According to GFN1-xTB (tight binding), trigonal ordered Si₁.₅Ge₀.₅C (P3m1, #156) (under 2 GPa) has a mean atomic volume of 14.9 A^3/atom. At the DFT (PBE) level, hexagonal TaZn₂ (P6₃/mmc, #194) ((0001) plane strained biaxially by +1%) shows a mean atomic volume of 15.2 A^3/atom. According to WC, Ti4Sn2CN (P-3m1) has a mean atomic volume of 14.5 A^3/atom. According to MACE-MPA-0 (machine-learned potential), orthorhombic CoW₇ (Cmmm, #65) has a mean atomic volume of 15.5 A^3/atom. At the PBE+D3(BJ) level, monoclinic Mo₂Se₈TaW (Cm, #8) shows a mean atomic volume of 20.1 A^3/atom. According to DFT-LDA, tetragonal MgO₂Sn (P4mm, #99) has a mean atomic volume of 16.6 A^3/atom. At the DFT (PBE) level, wurtzite AlAs (P63mc) shows a mean atomic volume of 23.6 A^3/atom. When AlAs (F-43m) is measured, the volume is 22.67 Å³/atom (diffraction). At the PET-MAD-S 1.6 (machine-learned potential) level, tetragonal ordered BaZr₀.₅Ti₀.₅O₃ (P4mm, #99) ((001) plane strained biaxially by -1.5%) shows a mean atomic volume of 13.7 A^3/atom. At the spline MEAM (force field) level, α-Ti (P63/mmc) shows a mean atomic volume of 17.4 A^3/atom. In the lab, it shows a volume of 17.64 Å³/atom (diffraction). At the PET-OMAD-S (machine-learned potential) level, tetragonal Hf₂Rh (I4/mcm, #140) ((100) plane strained biaxially by +2%) shows a mean atomic volume of 19.1 A^3/atom. According to DFT (PBEsol), rhombohedral CoO₂Pt (R3̄m, #166) ((112̄0) plane strained biaxially by -0.75%) has a mean atomic volume of 10.0 A^3/atom. At the DFT (PBEsol) level, monoclinic ordered Mg₀.₂₅Zn₀.₇₅O (Cm, #8) shows a mean atomic volume of 11.9 A^3/atom.